DFT-PBEsol run on orthorhombic Na2CdBr4 (space group #65), -2.25% uniaxial deformation along [001], cell otherwise fixed finished: calculated E_gap = 3.11 eV
optPBE-vdW run on ordered Hf0.8Zr0.2Se2, two-dimensional crystal, biaxially strained in plane by +0.75% finished: calculated E_gap = 0.79 eV
M08-SO run on monoclinic C5RuSe5 (space group #15), P = 4 GPa finished: calculated E_gap = 3.50 eV
PBE0@PBE run on willemite-II Si3N4, biaxially strained by +1.5% in the (001) plane, cell otherwise fixed finished: calculated E_gap = 6.11 eV [experimental value: unstrained Si3N4 (amorphous): band gap = 5.0 eV (approximate value)]
DFT (LDA) run on 1T-VS2, (10-10)-plane biaxial strain: -0.5% finished: calculated E_gap = 0.00 eV
DFT (LDA) run on tetragonal Cs2HI (space group #127), (001)-plane biaxial strain: +0.5% finished: calculated E_gap = 2.01 eV
HISS run on tetragonal NiCu4Ag4 (space group #139) finished: calculated E_gap = 0.00 eV
WC run on tetragonal AgCuMgSiS4 (space group #82) finished: calculated E_gap = 1.37 eV
M06 run on Rb2K2AgAuP2 (space group Pm), +1.5% biaxial strain in the (010) plane finished: calculated E_gap = 2.41 eV
revTPSS run on trigonal BaZn2As2 (space group #164) finished: calculated E_gap = 0.32 eV [experimental value: BaZn2As2 (tetragonal ThCr2Si2-type (beta), I4/mmm): band gap = 0.23 eV (ceramic, four-probe dc conductivity)]
DD-r2SCANH run on monoclinic Hf4Se2TeS5 (space group #8) finished: calculated E_gap = 1.23 eV
DFT-PBEsol run on tetragonal Nb5Si3 (space group #140), P = 8 GPa finished: calculated E_gap = 0.00 eV [experimental value: Nb5Si3 (I4/mcm) at ambient pressure: band gap = 0 eV (metallic, no gap)]
r2SCAN+D3(BJ) run on orthorhombic V2O5 (space group #59) (remark: doubtful: it relaxed to a cell whose proportions differ from the given one's by over 8%) finished: calculated E_gap = 1.96 eV [experimental value: band gap = 2.34 eV]
hybrid DFT (HSE06) run on moganite (SiO2), (010)-plane biaxial strain: -1.6% finished: calculated E_gap = 7.90 eV [experimental value: unstrained SiO2 (phase not stated): band gap = 9.0 eV (indirect)]
optPBE-vdW run on tetragonal CrPt12Sn3 (space group #123) finished: calculated E_gap = 0.00 eV
HSEsol run on orthorhombic Ti5Ir6Cu (space group #71) finished: calculated E_gap = 0.00 eV
DFT-PBEsol run on hexagonal Mg3Y3RhCuZn (space group #190), strained +1.12% in shear between [1-100] and [11-20] finished: calculated E_gap = 0.00 eV
DFT (LDA) run on tetragonal Zr3Ru2Pt (space group #123) finished: calculated E_gap = 0.00 eV
DFT-PBEsol run on trigonal Co7Au2 (space group #162) finished: calculated E_gap = 0.00 eV
hybrid DFT (HSE06) run on hexagonal CaLaScCu6 (space group #191) finished: calculated E_gap = 0.00 eV
hybrid DFT (HSE06) run on LiYbAg2Sb2 (space group P-3m1), +3% biaxial strain in the (0001) plane finished: calculated E_gap = 0.00 eV
hybrid DFT (HSE06) run on monoclinic Ba5Cd (space group #12) finished: calculated E_gap = 0.00 eV
hybrid DFT (HSE06) run on LaFe2C2 (space group I4/mmm) finished: calculated E_gap = 0.00 eV
hybrid DFT (HSE06) run on tetragonal TiCrN (space group #129) finished: calculated E_gap = 0.00 eV
LDA+SOC run on hexagonal HfPo (space group #194) finished: calculated E_gap = 0.00 eV
hybrid DFT (HSE06) run on tetragonal Al3PBi2 (space group #123) finished: calculated E_gap = 0.00 eV
hybrid DFT (HSE06) run on orthorhombic Cu3AsSe4 (space group #38) finished: calculated E_gap = 0.00 eV [experimental value: Cu3AsSe4 (I-42m): band gap = 0.88 eV (298 K)]
optB88-vdW run on L12 TiPt3, +1% uniaxial deformation along [001], cell otherwise fixed finished: calculated E_gap = 0.00 eV
mBEEF run on rhombohedral TiAlO3 (space group #148) finished: calculated E_gap = 0.00 eV
hybrid DFT (HSE06) run on ZnCdMnNbO6 (space group P1), spins alternating (100) planes finished: calculated E_gap = 3.13 eV
HSE06+D3(BJ) run on hexagonal Ga2Al3B3P8 (space group #187) finished: calculated E_gap = 0.00 eV
HSE06+D3(BJ) run on trigonal ZrSn2S6 (space group #164) finished: calculated E_gap = 1.87 eV